First-principles data

| crystal | symmetry | system | method | remark | result | measured |
|---|---|---|---|---|---|---|
| KLa2Ga3GeAs4O2 | P21/m | temperature: 300 | Boltzmann equation in r²SCAN | - | mean lattice thermal conductivity at 300 K by the Boltzmann equation in r2SCAN 5.33 W/(m K); lattice thermal conductivity in r2SCAN at 300 K in the worst direction 2.43 W/(m K); ratio of the lattice thermal conductivity in r2SCAN at 300 K in the best direction to that in the worst 3; mean width of the phonons, as a share of their frequency, in r2SCAN at 300 K 1.2 %; share of the lattice thermal conductivity that is tunnelling between modes at 300 K by the Boltzmann equation in r2SCAN 5.28 % | - |
| Co2MgO4 | Fd-3m | temperature: 300, grain: 2000 | Boltzmann equation in r²SCAN | - | mean lattice thermal conductivity at 300 K by the Boltzmann equation in r2SCAN 64.19 W/(m K); lattice thermal conductivity in its worst direction at 300 K by the Boltzmann equation in r2SCAN 64.19 W/(m K); ratio of the best direction's lattice thermal conductivity to the worst's at 300 K by the Boltzmann equation in r2SCAN 1.00; mean width of the phonons, as a share of their frequency, at 300 K by the Boltzmann equation in r2SCAN 0.39 %; share of the lattice thermal conductivity that is tunnelling between modes at 300 K by the Boltzmann equation in r2SCAN 1.67 %; mean lattice thermal conductivity in grains of 2000 nm at 300 K by the Boltzmann equation in r2SCAN 53.45 W/(m K) | - |
| TaCuLi2S4 | P-42m | temperature: 300 | Boltzmann equation in r²SCAN | - | mean lattice thermal conductivity at 300 K by the Boltzmann equation in r2SCAN 4.27 W/(m K); lattice thermal conductivity in r2SCAN at 300 K in the worst direction 2.50 W/(m K); ratio of the lattice thermal conductivity in r2SCAN at 300 K in the best direction to that in the worst 3.1; mean width of the phonons, as a share of their frequency, in r2SCAN at 300 K 5.2 %; share of the lattice thermal conductivity that is tunnelling between modes at 300 K by the Boltzmann equation in r2SCAN 3.32 % | - |
| CaSi3F | P-3m1 | temperature: 300 | Boltzmann equation in r²SCAN | - | mean lattice thermal conductivity at 300 K by the Boltzmann equation in r2SCAN 13.94 W/(m K); lattice thermal conductivity in r2SCAN at 300 K in the worst direction 8.42 W/(m K); ratio of the lattice thermal conductivity in r2SCAN at 300 K in the best direction to that in the worst 2; mean width of the phonons, as a share of their frequency, in r2SCAN at 300 K 0.9 %; share of the lattice thermal conductivity that is tunnelling between modes at 300 K by the Boltzmann equation in r2SCAN 1.43 % | - |
| ZnCdSbAs | P212121 | temperature: 300 | Boltzmann equation in r²SCAN | - | mean lattice thermal conductivity at 300 K by the Boltzmann equation in r2SCAN 1.62 W/(m K); lattice thermal conductivity in its worst direction at 300 K by the Boltzmann equation in r2SCAN 1.41 W/(m K); ratio of the best direction's lattice thermal conductivity to the worst's at 300 K by the Boltzmann equation in r2SCAN 1.29; mean width of the phonons, as a share of their frequency, at 300 K by the Boltzmann equation in r2SCAN 4.40 %; share of the lattice thermal conductivity that is tunnelling between modes at 300 K by the Boltzmann equation in r2SCAN 9.02 % | - |
| AlCoCu2O4 | P-3m1 | temperature: 300 | Boltzmann equation in r²SCAN | - | mean lattice thermal conductivity at 300 K by the Boltzmann equation in r2SCAN 77.51 W/(m K); lattice thermal conductivity in r2SCAN at 300 K in the worst direction 73.6 W/(m K); ratio of the best direction's lattice thermal conductivity to the worst's at 300 K by the Boltzmann equation in r2SCAN 1.16; mean width of the phonons, as a share of their frequency, at 300 K by the Boltzmann equation in r2SCAN 1.31 %; share of the lattice thermal conductivity that is tunnelling between modes at 300 K by the Boltzmann equation in r2SCAN 0.24 % | - |
| GaGe2AsTe6 | R3 | temperature: 300 | Boltzmann equation in r²SCAN+rVV10 | - | mean lattice thermal conductivity at 300 K by the Boltzmann equation in r2SCAN 1.31 W/(m K); lattice thermal conductivity in its worst direction at 300 K by the Boltzmann equation in r2SCAN 0.66 W/(m K); ratio of the best direction's lattice thermal conductivity to the worst's at 300 K by the Boltzmann equation in r2SCAN 2.51; mean width of the phonons, as a share of their frequency, at 300 K by the Boltzmann equation in r2SCAN 4.40 %; share of the lattice thermal conductivity that is tunnelling between modes at 300 K by the Boltzmann equation in r2SCAN 11.00 % | - |
| Ba2HgTe3 | Pnma | temperature: 300 | Boltzmann equation in r²SCAN | - | mean lattice thermal conductivity at 300 K by the Boltzmann equation in r2SCAN 0.57 W/(m K); lattice thermal conductivity in its worst direction at 300 K by the Boltzmann equation in r2SCAN 0.44 W/(m K); ratio of the best direction's lattice thermal conductivity to the worst's at 300 K by the Boltzmann equation in r2SCAN 1.66; mean width of the phonons, as a share of their frequency, at 300 K by the Boltzmann equation in r2SCAN 3.92 %; share of the lattice thermal conductivity that is tunnelling between modes at 300 K by the Boltzmann equation in r2SCAN 22.61 % | - |
| GaHgCsTe3 | C2/c | temperature: 300 | Boltzmann equation in r²SCAN+rVV10 | - | mean lattice thermal conductivity at 300 K by the Boltzmann equation in r2SCAN 0.30 W/(m K); lattice thermal conductivity in its worst direction at 300 K by the Boltzmann equation in r2SCAN 0.19 W/(m K); ratio of the best direction's lattice thermal conductivity to the worst's at 300 K by the Boltzmann equation in r2SCAN 1.93; mean width of the phonons, as a share of their frequency, in r2SCAN with dispersion forces at 300 K 6.4 %; share of the lattice thermal conductivity that is tunnelling between modes in r2SCAN with dispersion forces at 300 K 43 % | - |
| SnGeTe2 | Cm | temperature: 300 | Boltzmann equation in r²SCAN | - | mean lattice thermal conductivity at 300 K by the Boltzmann equation in r2SCAN 1.64 W/(m K); lattice thermal conductivity in its worst direction at 300 K by the Boltzmann equation in r2SCAN 0.98 W/(m K); ratio of the best direction's lattice thermal conductivity to the worst's at 300 K by the Boltzmann equation in r2SCAN 2.02; mean width of the phonons, as a share of their frequency, at 300 K by the Boltzmann equation in r2SCAN 2.63 %; share of the lattice thermal conductivity that is tunnelling between modes at 300 K by the Boltzmann equation in r2SCAN 6.20 % | - |
| Al2MgSiN4 | Pmn21 | temperature: 300 | Boltzmann equation in r²SCAN+rVV10 | - | mean lattice thermal conductivity at 300 K by the Boltzmann equation in r2SCAN 105.70 W/(m K); lattice thermal conductivity in r2SCAN with dispersion forces at 300 K in the worst direction 101.70 W/(m K); ratio of the best direction's lattice thermal conductivity to the worst's at 300 K by the Boltzmann equation in r2SCAN 1.08; mean width of the phonons, as a share of their frequency, at 300 K by the Boltzmann equation in r2SCAN 0.28 %; share of the lattice thermal conductivity that is tunnelling between modes at 300 K by the Boltzmann equation in r2SCAN 0.27 % | - |
| CuLuO2 | R-3m | temperature: 300, grain: 20 | Boltzmann equation in r²SCAN | - | mean lattice thermal conductivity at 300 K by the Boltzmann equation in r2SCAN 20.21 W/(m K); lattice thermal conductivity in its worst direction at 300 K by the Boltzmann equation in r2SCAN 19.25 W/(m K); ratio of the best direction's lattice thermal conductivity to the worst's at 300 K by the Boltzmann equation in r2SCAN 1.15; mean width of the phonons, as a share of their frequency, at 300 K by the Boltzmann equation in r2SCAN 1.50 %; share of the lattice thermal conductivity that is tunnelling between modes at 300 K by the Boltzmann equation in r2SCAN 0.00 %; mean lattice thermal conductivity in r2SCAN at 300 K in grains of 20 nm 4.8 W/(m K) | - |
| Lu2Si2O7 | P21/c | temperature: 300 | Boltzmann equation in r²SCAN | - | mean lattice thermal conductivity at 300 K by the Boltzmann equation in r2SCAN 6.62 W/(m K); lattice thermal conductivity in r2SCAN at 300 K in the worst direction 6.00 W/(m K); ratio of the best direction's lattice thermal conductivity to the worst's at 300 K by the Boltzmann equation in r2SCAN 1.28; mean width of the phonons, as a share of their frequency, at 300 K by the Boltzmann equation in r2SCAN 1.67 %; share of the lattice thermal conductivity that is tunnelling between modes at 300 K by the Boltzmann equation in r2SCAN 4.07 % | Lu2Si2O7 (C2/m): thermal conductivity 4.4 W/(m K) (295 K) |
| Te8S | C2 | temperature: 300 | Boltzmann equation in r²SCAN+rVV10 | relaxed again to a b axis 6% shorter than its try's | mean lattice thermal conductivity at 300 K by the Boltzmann equation in r2SCAN 1.16 W/(m K); lattice thermal conductivity in its worst direction at 300 K by the Boltzmann equation in r2SCAN 0.84 W/(m K); ratio of the best direction's lattice thermal conductivity to the worst's at 300 K by the Boltzmann equation in r2SCAN 1.86; mean width of the phonons, as a share of their frequency, at 300 K by the Boltzmann equation in r2SCAN 2.37 %; share of the lattice thermal conductivity that is tunnelling between modes at 300 K by the Boltzmann equation in r2SCAN 8.13 % | - |
| Al2NaGeAs | P3m1 | temperature: 300 | Boltzmann equation in r²SCAN+rVV10 | - | mean lattice thermal conductivity at 300 K by the Boltzmann equation in r2SCAN 5.63 W/(m K); lattice thermal conductivity in r2SCAN with dispersion forces at 300 K in the worst direction 1.48 W/(m K); ratio of the lattice thermal conductivity in r2SCAN with dispersion forces at 300 K in the best direction to that in the worst 5.2; mean width of the phonons, as a share of their frequency, in r2SCAN with dispersion forces at 300 K 1.8 %; share of the lattice thermal conductivity that is tunnelling between modes at 300 K by the Boltzmann equation in r2SCAN 1.61 % | - |
| Sr3TeO6 | I41/a | temperature: 300 | Boltzmann equation in r²SCAN | - | mean lattice thermal conductivity at 300 K by the Boltzmann equation in r2SCAN 0.76 W/(m K); lattice thermal conductivity in its worst direction at 300 K by the Boltzmann equation in r2SCAN 0.66 W/(m K); ratio of the best direction's lattice thermal conductivity to the worst's at 300 K by the Boltzmann equation in r2SCAN 1.23; mean width of the phonons, as a share of their frequency, in r2SCAN at 300 K 6.8 %; share of the lattice thermal conductivity that is tunnelling between modes in r2SCAN at 300 K 71 % | - |
| HfNb3O6 | R-3 | temperature: 300, grain: 50 | Boltzmann equation in r²SCAN | - | mean lattice thermal conductivity at 300 K by the Boltzmann equation in r2SCAN 13.36 W/(m K); lattice thermal conductivity in its worst direction at 300 K by the Boltzmann equation in r2SCAN 12.68 W/(m K); ratio of the best direction's lattice thermal conductivity to the worst's at 300 K by the Boltzmann equation in r2SCAN 1.16; mean width of the phonons, as a share of their frequency, at 300 K by the Boltzmann equation in r2SCAN 0.91 %; share of the lattice thermal conductivity that is tunnelling between modes at 300 K by the Boltzmann equation in r2SCAN 1.65 %; mean lattice thermal conductivity in r2SCAN at 300 K in grains of 50 nm 4.1 W/(m K) | - |
| CdHgMg2S4 | Pmm2 | temperature: 300 | Boltzmann equation in r²SCAN | - | mean lattice thermal conductivity at 300 K by the Boltzmann equation in r2SCAN 3.32 W/(m K); lattice thermal conductivity in r2SCAN at 300 K in the worst direction 1.62 W/(m K); ratio of the lattice thermal conductivity in r2SCAN at 300 K in the best direction to that in the worst 2.6; mean width of the phonons, as a share of their frequency, in r2SCAN at 300 K 2.4 %; share of the lattice thermal conductivity that is tunnelling between modes at 300 K by the Boltzmann equation in r2SCAN 3.43 % | - |
| BaSe2 | C2/c | temperature: 300 | Boltzmann equation in r²SCAN+rVV10 | - | mean lattice thermal conductivity at 300 K by the Boltzmann equation in r2SCAN 0.99 W/(m K); lattice thermal conductivity in its worst direction at 300 K by the Boltzmann equation in r2SCAN 0.86 W/(m K); ratio of the best direction's lattice thermal conductivity to the worst's at 300 K by the Boltzmann equation in r2SCAN 1.32; mean width of the phonons, as a share of their frequency, at 300 K by the Boltzmann equation in r2SCAN 3.74 %; share of the lattice thermal conductivity that is tunnelling between modes at 300 K by the Boltzmann equation in r2SCAN 24.45 % | - |
| Cu2ZnTiTe4 | P31 | temperature: 300 | Boltzmann equation in r²SCAN | - | mean lattice thermal conductivity at 300 K by the Boltzmann equation in r2SCAN 4.34 W/(m K); lattice thermal conductivity in its worst direction at 300 K by the Boltzmann equation in r2SCAN 4.29 W/(m K); ratio of the best direction's lattice thermal conductivity to the worst's at 300 K by the Boltzmann equation in r2SCAN 1.02; mean width of the phonons, as a share of their frequency, at 300 K by the Boltzmann equation in r2SCAN 1.07 %; share of the lattice thermal conductivity that is tunnelling between modes at 300 K by the Boltzmann equation in r2SCAN 2.58 % | - |
| ZnMgO2 | P-4m2 | temperature: 300 | Boltzmann equation in r²SCAN | - | mean lattice thermal conductivity at 300 K by the Boltzmann equation in r2SCAN 42.64 W/(m K); lattice thermal conductivity in r2SCAN at 300 K in the worst direction 33.7 W/(m K); ratio of the best direction's lattice thermal conductivity to the worst's at 300 K by the Boltzmann equation in r2SCAN 1.40; mean width of the phonons, as a share of their frequency, at 300 K by the Boltzmann equation in r2SCAN 0.84 %; share of the lattice thermal conductivity that is tunnelling between modes at 300 K by the Boltzmann equation in r2SCAN 0.31 % | - |
| ZnAg2SiTe4 | I-4 | temperature: 300 | Boltzmann equation in r²SCAN | - | mean lattice thermal conductivity at 300 K by the Boltzmann equation in r2SCAN 1.26 W/(m K); lattice thermal conductivity in its worst direction at 300 K by the Boltzmann equation in r2SCAN 1.20 W/(m K); ratio of the best direction's lattice thermal conductivity to the worst's at 300 K by the Boltzmann equation in r2SCAN 1.08; mean width of the phonons, as a share of their frequency, at 300 K by the Boltzmann equation in r2SCAN 3.80 %; share of the lattice thermal conductivity that is tunnelling between modes at 300 K by the Boltzmann equation in r2SCAN 7.00 % | - |
| AlSi2ON3 | P21/m | temperature: 300, grain: 20 | Boltzmann equation in r²SCAN | - | mean lattice thermal conductivity at 300 K by the Boltzmann equation in r2SCAN 118.81 W/(m K); lattice thermal conductivity in its worst direction at 300 K by the Boltzmann equation in r2SCAN 75.70 W/(m K); ratio of the best direction's lattice thermal conductivity to the worst's at 300 K by the Boltzmann equation in r2SCAN 2.59; mean width of the phonons, as a share of their frequency, at 300 K by the Boltzmann equation in r2SCAN 0.25 %; share of the lattice thermal conductivity that is tunnelling between modes at 300 K by the Boltzmann equation in r2SCAN 0.17 %; mean lattice thermal conductivity in r2SCAN at 300 K in grains of 20 nm 20.1 W/(m K) | - |
| Ac2Sn2O7 | Fd-3m | temperature: 300, grain: 20 | Boltzmann equation in r²SCAN | - | mean lattice thermal conductivity at 300 K by the Boltzmann equation in r2SCAN 6.82 W/(m K); lattice thermal conductivity in its worst direction at 300 K by the Boltzmann equation in r2SCAN 6.82 W/(m K); ratio of the best direction's lattice thermal conductivity to the worst's at 300 K by the Boltzmann equation in r2SCAN 1.00; mean width of the phonons, as a share of their frequency, at 300 K by the Boltzmann equation in r2SCAN 1.91 %; share of the lattice thermal conductivity that is tunnelling between modes at 300 K by the Boltzmann equation in r2SCAN 6.32 %; mean lattice thermal conductivity in r2SCAN at 300 K in grains of 20 nm 2.4 W/(m K) | - |
| GaAsO4 | P21/c | temperature: 300 | Boltzmann equation in r²SCAN | - | mean lattice thermal conductivity at 300 K by the Boltzmann equation in r2SCAN 22.93 W/(m K); lattice thermal conductivity in its worst direction at 300 K by the Boltzmann equation in r2SCAN 19.47 W/(m K); ratio of the best direction's lattice thermal conductivity to the worst's at 300 K by the Boltzmann equation in r2SCAN 1.52; mean width of the phonons, as a share of their frequency, at 300 K by the Boltzmann equation in r2SCAN 1.10 %; share of the lattice thermal conductivity that is tunnelling between modes at 300 K by the Boltzmann equation in r2SCAN 1.88 % | - |
| CdSi7P2 | I-4m2 | temperature: 300 | Boltzmann equation in r²SCAN+rVV10 | - | mean lattice thermal conductivity at 300 K by the Boltzmann equation in r2SCAN 22.64 W/(m K); lattice thermal conductivity in r2SCAN with dispersion forces at 300 K in the worst direction 9.56 W/(m K); ratio of the lattice thermal conductivity in r2SCAN with dispersion forces at 300 K in the best direction to that in the worst 3.1; mean width of the phonons, as a share of their frequency, in r2SCAN with dispersion forces at 300 K 0.6 %; share of the lattice thermal conductivity that is tunnelling between modes at 300 K by the Boltzmann equation in r2SCAN 0.59 % | - |
| AlAsO4 | I41md | temperature: 300, grain: 20 | Boltzmann equation in r²SCAN | - | mean lattice thermal conductivity at 300 K by the Boltzmann equation in r2SCAN 27.96 W/(m K); lattice thermal conductivity in its worst direction at 300 K by the Boltzmann equation in r2SCAN 26.33 W/(m K); ratio of the best direction's lattice thermal conductivity to the worst's at 300 K by the Boltzmann equation in r2SCAN 1.19; mean width of the phonons, as a share of their frequency, at 300 K by the Boltzmann equation in r2SCAN 0.84 %; share of the lattice thermal conductivity that is tunnelling between modes at 300 K by the Boltzmann equation in r2SCAN 1.75 %; mean lattice thermal conductivity in r2SCAN at 300 K in grains of 20 nm 8.1 W/(m K) | - |
| GaInTe2 | R3m | temperature: 300 | Boltzmann equation in r²SCAN+rVV10 | - | mean lattice thermal conductivity at 300 K by the Boltzmann equation in r2SCAN 7.41 W/(m K); lattice thermal conductivity in its worst direction at 300 K by the Boltzmann equation in r2SCAN 1.26 W/(m K); ratio of the best direction's lattice thermal conductivity to the worst's at 300 K by the Boltzmann equation in r2SCAN 8.30; mean width of the phonons, as a share of their frequency, at 300 K by the Boltzmann equation in r2SCAN 0.85 %; share of the lattice thermal conductivity that is tunnelling between modes at 300 K by the Boltzmann equation in r2SCAN 0.28 % | - |
| SnGe2O6 | P42/mnm | temperature: 300 | Boltzmann equation in r²SCAN | - | mean lattice thermal conductivity at 300 K by the Boltzmann equation in r2SCAN 24.43 W/(m K); lattice thermal conductivity in r2SCAN at 300 K in the worst direction 22.7 W/(m K); ratio of the best direction's lattice thermal conductivity to the worst's at 300 K by the Boltzmann equation in r2SCAN 1.23; mean width of the phonons, as a share of their frequency, at 300 K by the Boltzmann equation in r2SCAN 0.99 %; share of the lattice thermal conductivity that is tunnelling between modes at 300 K by the Boltzmann equation in r2SCAN 2.04 % | - |
| SnIn3Ni4Hf4Li3 | R3m | temperature: 300 | Boltzmann equation in r²SCAN | - | mean lattice thermal conductivity at 300 K by the Boltzmann equation in r2SCAN 7.98 W/(m K); lattice thermal conductivity in its worst direction at 300 K by the Boltzmann equation in r2SCAN 7.86 W/(m K); ratio of the best direction's lattice thermal conductivity to the worst's at 300 K by the Boltzmann equation in r2SCAN 1.05; mean width of the phonons, as a share of their frequency, at 300 K by the Boltzmann equation in r2SCAN 0.62 %; share of the lattice thermal conductivity that is tunnelling between modes at 300 K by the Boltzmann equation in r2SCAN 1.86 % | - |
| C3F | R-3m | temperature: 300 | Boltzmann equation in r²SCAN+rVV10 | - | mean lattice thermal conductivity at 300 K by the Boltzmann equation in r2SCAN 283.21 W/(m K); mean width of the phonons, as a share of their frequency, in r2SCAN with dispersion forces at 300 K 0.1 %; share of the lattice thermal conductivity that is tunnelling between modes at 300 K by the Boltzmann equation in r2SCAN 0.03 % | - |
| AlF3 | P6322 | temperature: 300 | Boltzmann equation in r²SCAN | - | mean lattice thermal conductivity at 300 K by the Boltzmann equation in r2SCAN 23.83 W/(m K); lattice thermal conductivity in r2SCAN at 300 K in the worst direction 19.7 W/(m K); ratio of the best direction's lattice thermal conductivity to the worst's at 300 K by the Boltzmann equation in r2SCAN 1.63; mean width of the phonons, as a share of their frequency, at 300 K by the Boltzmann equation in r2SCAN 0.77 %; share of the lattice thermal conductivity that is tunnelling between modes at 300 K by the Boltzmann equation in r2SCAN 1.70 % | AlF3 (phase not stated): thermal conductivity 0.31 W/(m K) (cross-plane, 0.194-0.544 um film on sapphire) |